ordered In0.5Ga0.5P in P3m1, no. 156 was studied in WC, where its electron effective mass equals 0.18 electron masses. Experiment gives In0.5Ga0.5P (alloy, F-43m) an electron mass of 0.092 m_e (film, optically detected cyclotron resonance).
ZrTaC2 in R-3m, no. 166 was studied in AM05, where its density of states within about 0.2 eV of the Fermi level equals 0.256 states/eV per atom.
Within GGA-PBE, HfSi2O6 in C2 (on the lattice of GeSi2O6) is found to have a hole mass (harmonic mean over directions) of 2.010 m_e.
Within HSE06@PBE, Ga3PAs2 in Cm, no. 8 (+2.4% strain along the [001] axis, no transverse cell relaxation) is found to have a theoretical band gap of 1.04 eV.
Within PBE+D3(BJ), HfSe2 in Pa-3, no. 205 is found to have a shear modulus (Hill average) of 32.43 GPa, an energy relative to the octahedral (1T) structure of 292.7 meV/atom, a Poisson's ratio (Hill average) of 0.343, a longitudinal speed of sound in a polycrystal of 4.114 km/s, a transverse speed of sound in a polycrystal of 2.013 km/s and an elastic Debye temperature of 235.8 K.
Within r²SCAN+rVV10, Mg3ZnO4 in R-3m is found to have a volume of 9.3 Å³ per atom.
Zn3S2Se in P3m1, no. 156 (ε_biax = +3% in the (0001) plane) was studied in Stillinger-Weber (force field), where its energy relative to the unstrained cell equals 15.22 meV/atom and its mean in-plane stress, positive in tension equals 3.928 GPa.
ordered ZnSe0.875Te0.125 in R3m, no. 160 was studied in Stillinger-Weber (force field), where its elastic constant C44 equals 24.33 GPa.